Simulation summary

We ran GGA-PBEsol on FeCoMnNi (space group Pmmm) and found that its average volume per atom is 10 Å^3/atom.

We ran GGA-PBE on tetragonal GeWO$_5$ (space group I4mm) (at 8 GPa) and found that its average volume per atom is 16 Å^3/atom.

When trigonal Ag$_2$Ga$_2$Se$_3$Te (space group P3m1) is calculated with r2SCAN+D3(BJ), the average volume per atom is 27 Å^3/atom.

When TiSnSe4 (space group Pmn21) is calculated with rVV10, the average volume per atom is 25 Å^3/atom.

When orthorhombic TiO$_2$ (space group Pnma) is calculated with MACE-MPA-0+D3(BJ) (machine-learned potential), the average volume per atom is 17 Å^3/atom. As measured, TiO2 (P42/mnm) has a volume of 10.39 Å³/atom (diffraction).

We ran LDA on Nb (space group Im-3m) and found that its average volume per atom is 17 Å^3/atom. In experiments on it, the volume is 17.98 Å³/atom (diffraction).

When hexagonal Ag$_3$As (space group P6$_3$cm) (+4.5% biaxial strain in the (0001) plane) is calculated with GGA-PBEsol, the average volume per atom is 19 Å^3/atom.

We ran PET-OMAD-S (machine-learned potential) on Sn2GeSi2 (space group Imm2) (+2.4% uniaxial strain along [100]) and found that its average volume per atom is 26 Å^3/atom.

When Au2ZnSiS4 (space group I-42m) is calculated with r²SCAN, the average volume per atom is 20 Å^3/atom.

We ran r²SCAN on trigonal MgHg$_3$S$_2$Te$_2$ (space group P3m1) and found that its average volume per atom is 30 Å^3/atom.

When tetragonal ordered Al$_{0.75}$In$_{0.25}$N (space group I4/mmm) (+1.2% uniaxial strain along [001]) is calculated with SevenNet-l3i5 (machine-learned potential), the average volume per atom is 10 Å^3/atom.

We ran MACE-MPA-0 (machine-learned potential) on monoclinic MnFe$_5$Sn$_2$Ge$_2$ (space group Cm) (+1% uniaxial strain along [100]) and found that its average volume per atom is 15 Å^3/atom.